| Compound | Space group | System | Method | Remark | Result | measured |
|---|---|---|---|---|---|---|
| Cu2Al2Se3S | C2 | - | r2SCANh | - | calculated bandgap energy 2.42 eV | - |
| tetragonal BaO2 | I4/mmm | - | r2SCANh | - | mean atomic volume 16.5 A^3/atom | volume = 16.52 Å³/atom (diffraction) |
| orthorhombic Ti₃W₂MoB₄ | Amm2 | - | r2SCAN | - | calculated bandgap energy 0.00 eV | - |
| Y3Cu2 | P4/mbm | (310) surface | r2SCAN | - | electron work function 3.27 eV | - |
| rhombohedral Mn₂AlCr₃Se₈ | R-3m | - | HSE06 | - | calculated bandgap energy 1.15 eV | - |
| hexagonal Zr₂Fe₃Si(10-12) slab | P6₃/mmc | - | r2SCAN | - | electron work function 3.42 eV | - |
| orthorhombic Tm₂Ni₃In₅ | Cmc2₁ | - | r2SCAN | - | mass per unit volume 9.35 g cm⁻³; formation energy with respect to competing phases 32 meV atom⁻¹; N(E_F) 0.52 per eV per atom | - |
| tetragonal Sr₃Cu₂Fe₂O₅S₂ | I4/mmm | - | r2SCAN | - | shear modulus μ 53 GPa; E 137 GPa | - |
| monoclinic YAl₃N₄(0 1 0) slab | Cm | - | r2SCAN | - | E_vac − E_VBM 4.21 eV | - |
| orthorhombic NaSCN | Pnma | - | the RPA on formation and cohesion (on r2SCAN's orbitals) | - | random-phase-approximation (RPA) formation energy -0.45 eV atom⁻¹; RPA atomization energy per atom 4.36 eV atom⁻¹ | formation enthalpy = -176 kJ/mol (rhombic, 298 K) |
| tetragonal CoPdP | P4/nmm | - | r2SCAN | - | heat of formation -0.55 eV atom⁻¹ | - |
| orthorhombic Ta₃Nb₂B₆ | Amm2 | - | r2SCAN | - | net magnetic moment μ 0.00 μB/atom | - |
| monoclinic TbFeAl₄ | P2₁/m | - | r2SCAN | 4f levels left out | calculated bandgap energy 0.00 eV | - |
| La3SnI3 | I4132 | compare: elements | LDA | - | volume in the local-density approximation 35.90 A^3/atom; E_form calculated within the LDA -1.230 eV atom⁻¹ | - |
| ScNi4Au | F-43m | - | r2SCAN | the magnetic order is undecided | net magnetic moment μ 0.21 μB/atom | - |
| tetragonal MgHg₂Cd₂Te₅ | I-4m2 | - | r2SCAN+rVV10 | - | calculated bandgap energy 0.75 eV | - |
| orthorhombic HfTa₃Si₂ | Fmm2 | - | r2SCAN | - | shear modulus μ 130 GPa; E 322 GPa | - |
| monoclinic SbAs₃Te₆ | Cm | - | r2SCAN+rVV10 | - | mean atomic volume 30.4 A^3/atom | - |
| orthorhombic MgVO₃ | Cmcm | - | r2SCAN | - | direction-averaged CLTE at 300 K (full QHA with r2SCAN) 1.5 ppm/K; degree of cancellation of the positive thermal expansivity contribution by negative-γ phonon modes at T = 300 K (r2SCAN meta-GGA) 71 %; minimum principal CTE α_min at 300 K (r2SCAN) -3.3 ppm/K; maximum directional CTE α_max (r2SCAN, 300 K) 4.5 ppm/K | - |
| rhombohedral CaSb₂Te₄ | R-3m | - | r2SCAN+rVV10 | - | mass per unit volume 5.72 g cm⁻³; formation energy with respect to competing phases 39 meV atom⁻¹; E_coh 3.15 eV atom⁻¹ | - |
| ZrFe4Si2 | Pnnm | - | r2SCAN+DMFT at 600 K with a fixed double counting, paramagnetic | - | charge gap of the paramagnetic DMFT solution 0.0 eV; largest equal-time local moment along one axis in DMFT 2.01 Bohr magnetons; largest long-time local moment (z component, paramagnetic DMFT) 1.08 Bohr magnetons | - |
| Ca2Si5N8 | Cc | - | r2SCAN+rVV10 | - | mass per unit volume 3.08 g cm⁻³; formation energy with respect to competing phases -32 meV atom⁻¹; E_coh 5.92 eV atom⁻¹ | - |
| CrOF3 | P41 | - | r2SCAN+U | - | net magnetic moment μ 0.20 μB/atom | - |
| cubic CoSbS | P2₁3 | - | the RPA on a reaction (on r2SCAN's orbitals) | - | RPA energy release (−ΔE) for the O₂ uptake reaction 4.19 eV per molecule | - |